EuRu4Sb12 [Im-3, cubic]; HSEsol; energy of formation -0.5 eV per atom
DyAs [Fm-3m]; AM05; volume 24 Å³ per atom [expt.: volume 24.14 Å³/atom (diffraction)]
Ti2Ga [P63/mmc, hexagonal]; PBE+D3; volume 15 Å³ per atom [expt.: volume 16.15 Å³/atom (diffraction)]
UB2 [P6/mmm]; vdW-DF-cx; net moment 0.0 μB per atom
Pb3Bi2S6 [Cmcm, orthorhombic]; HSE06+D3; calculated band gap 1.1 eV
tetragonal Mo5Si3 [I4/mcm]; rVV10; lattice constant a 9.737 Å; lattice constant c 4.950 Å [expt.: a = 9.642, c = 4.905 Å (W5Si3 type)]
Eu2O2(SO4) [C2/c]; PBE0; energy of formation -2.5 eV per atom
zincblende zinc(II) selenide [F-43m, cubic]; HSEsol; highest phonon at Γ with LO-TO splitting 256 cm⁻¹; LO phonon at Γ 256 cm⁻¹ [expt.: zone-centre LO phonon 32 meV]
beryllium [P63/mmc, hexagonal]; PET-OMAD, Reuss's bound at 300 K, on a structure that the potential relaxed and DFT didn't; bulk modulus 103 GPa [expt.: bulk modulus 119 GPa (isothermal)]
smithsonite (zinc carbonate) [R-3c, rhombohedral]; LAK, Reuss's bound, as under hydrostatic pressure; bulk modulus 134 GPa [expt.: bulk modulus 124 GPa]
B1 lead(II) sulfide; r2SCAN, corrected for spin-orbit coupling; energy of formation -0.5 eV per atom [expt.: formation enthalpy -24 kcal/mol, or -0.52 eV/atom (galena, 298 K)]
rock-salt EuTe [Fm-3m]; LDA; calculated band gap 0.0 eV [expt.: band gap 2.0 eV (NaCl type, 4f to 5d(t2g) conduction band)]
orthorhombic zinc monoarsenide, geometry: r2SCAN; G₀W₀@r2SCAN; calculated least direct gap 1.33 eV
Ca3ZrSi2O9 [P21/c]; revPBE+D3; calculated least direct gap 4.75 eV
titanium oxybromide [Pmmn, orthorhombic]; MS2; lattice constant a 3.514 Å; lattice constant b 3.777 Å; lattice constant c 8.986 Å [expt.: a = 3.485 Å (short in-plane axis, on the paper's own axes)]
rock-salt CrN [Fm-3m]; PBE; bulk modulus 251 GPa [expt.: bulk modulus 257 GPa (powder, 300 K, synchrotron X-ray diffraction in a large-volume press)]
Ag2VI3O11 [Pbca, orthorhombic]; PBEsol; lattice constant a 7.009 Å; lattice constant b 34.271 Å; lattice constant c 7.813 Å
EuGa2Se4 [Fddd]; r2SCAN+rVV10; energy of formation -1.2 eV per atom
rock-salt MgS [Fm-3m]; MACE-MPA-0 (a learned potential that was trained on PBE), at its own relaxed structure and not DFT's; energy of formation -1.4 eV per atom [expt.: formation enthalpy -346 kJ/mol (298.15 K)]
FeB-type YPt [Pnma, orthorhombic]; vdW-DF-cx; volume 22 Å³ per atom
HoAu2 [I4/mmm, tetragonal]; revPBE+D3; volume 20 Å³ per atom [expt.: volume 20.15 Å³/atom (diffraction)]
corundum-type Co4Nb2O9; PBE0; spin moment of Co 2.62 μB [expt.: ordered moment 2.32 μB (trigonal, for Co, neutron diffraction)]
alpha-tin; AM05; elastic constant C33 61.3 GPa; elastic constant C44 29.1 GPa; elastic constant C66 29.1 GPa [expt.: C44 36.2 GPa (gray tin)]
magnetite (Fe3O4) [Fd-3m]; r2SCAN0; calculated least direct gap 2.17 eV